Calculated properties

AlIn3PAs3 in Pm by MACE-MPA-0 (machine-learned potential) → average volume per atom 27.1 Å^3/atom
MgZnGeSb2 in P-6m2, under 0.5 GPa by GGA-PBEsol → DOS near EF (about ±0.2 eV) 0.380 states/eV per atom
AgInTe2 in R3m by MACE-MPA-0 (machine-learned potential) (remark: without LO-TO splitting) → maximum zone-center phonon frequency (no LO-TO splitting) 173 cm⁻¹; vs expt.: AgInTe2 (I-42d): highest zone-centre phonon 168 cm⁻¹ (far-infrared reflectivity)
SiO2 in I41/amd by BKS (force field) → structural energy difference relative to the P41212 form -147.1 meV atom⁻¹
NbSn2SSe5, sheet, -2% biaxial strain in its plane by PET-OMat-S (machine-learned potential) → energy relative to the unstrained structure 6.774 meV atom⁻¹, mean in-plane stress (σxx + σyy)/2 (negative in compression) -1.334 N/m
CdSiAs2 in Aem2 by GGA-PBEsol → ΔEf -0.05 eV atom⁻¹; vs expt.: CdSiAs2 (I-42d): formation enthalpy -74.5 kJ/mol
PdCoSi2 in P4/mmm by MACE-MPA-0 (machine-learned potential) (remark: doubtful: it relaxed to a cell whose proportions differ from the given one's by over 8%) → Hill shear modulus 20.13 GPa, Hill Young's modulus EH 58.77 GPa, second-order elastic constant C11 331.3 GPa, second-order elastic constant C12 194.3 GPa, second-order elastic constant C13 207.1 GPa, second-order elastic constant C33 331.8 GPa
TiMoSi in P-62m by GGA-PBE → DOS near EF (about ±0.2 eV) 0.926 states/eV per atom
In2NP in Pmc2_1, uniaxial [100] strain of +2%, laterally clamped by DFT-LDA → calculated E_gap 0.00 eV
VSnTe4 in P3m1 by PBE+D3(BJ) → D_calc 6.805 g/cm³, average nearest-neighbour interatomic distance 2.832 Å, lattice parameter along the a axis 3.940 Å, lattice parameter c 12.35 Å, avg. NN distance at the Te site (3 neighbors) 2.835 Å
ordered In0.5Ga0.5Se in R3m by PBE+D3(BJ) → second-order elastic constant C13 11.90 GPa, second-order elastic constant C33 35.25 GPa, second-order elastic constant C44 11.12 GPa
Ta4Mo2RuCo in R-3m, +2% biaxial strain in the (0001) plane by GGA-PBEsol → DOS near EF (about ±0.2 eV) 0.464 states/eV per atom, spin polarization near EF 43.72 %, maximum site-projected spin moment 1.041 μ_B, energy relative to the unstrained structure 14.74 meV atom⁻¹, average of the two in-plane principal stresses (tension taken as positive) 7.690 GPa